Computed values

When magnesite (MgCO3) is calculated with rVV10, the a-axis length is 4.678 angstrom and the lattice parameter c is 15.044 angstrom. As measured, it has a = 4.635, c = 15.034 Å (calcite type, 300 K, hexagonal setting, energy-dispersive powder XRD). When cyclohexasulfur (S) is calculated with r²SCAN+D3, the a-axis length is 10.734 angstrom and the lattice parameter c is 4.196 angstrom. Experimentally, it has a = 10.818, c = 4.28 Å (rhombohedral S6, hexagonal axes).